{"formula": "6H hexagonal perovskite Ba3SrTa2O9", "xc": "DFT-LDA", "remark": "doubtful: it includes the strain energy of another functional's geometry", "formation energy [eV per atom]": -3.32}
{"formula": "In2C3N6", "sg": "R32", "xc": "DFT (PBEsol)", "mean electronic relative permittivity": 4.298, "long-wavelength refractive index (mean over directions)": 2.073, "birefringence (extraordinary less ordinary index)": 0.677}
{"formula": "Cd5HgS4Te2", "sg": "No. 1", "xc": "r2SCAN meta-GGA", "remark": "without LO-TO splitting", "highest zone-center phonon [cm⁻¹]": 278}
{"formula": "wurtzite CdSe", "case": "pressure: 1 GPa", "expt.": "CdSe (P63mc) at ambient pressure: volume 28.05 Å³/atom (diffraction)", "xc": "WC", "volume [Å³ per atom]": 27.5}
{"formula": "MgTaAu2", "sg": "No. 47", "xc": "HSE06 hybrid DFT", "lowest optical phonon at the zone centre (negative if imaginary) [cm⁻¹]": 73.15}
{"formula": "AgBTeSe", "sg": "No. 24", "xc": "OFR2", "theoretical band gap [eV]": 1.21}
{"formula": "MgP2O6", "sg": "No. 12", "expt.": "MgP2O6 (amorphous): refractive index 1.4974 (at 546.1 nm)", "xc": "r2SCAN meta-GGA", "lowest optical phonon at the zone centre (negative if imaginary) [cm⁻¹]": -311.6, "mean electronic relative permittivity": 2.658, "long-wavelength refractive index (mean over directions)": 1.630}
{"formula": "Ta2Ni2Sn", "sg": "No. 65", "xc": "HSE06 hybrid DFT", "formation energy [eV per atom]": -0.13}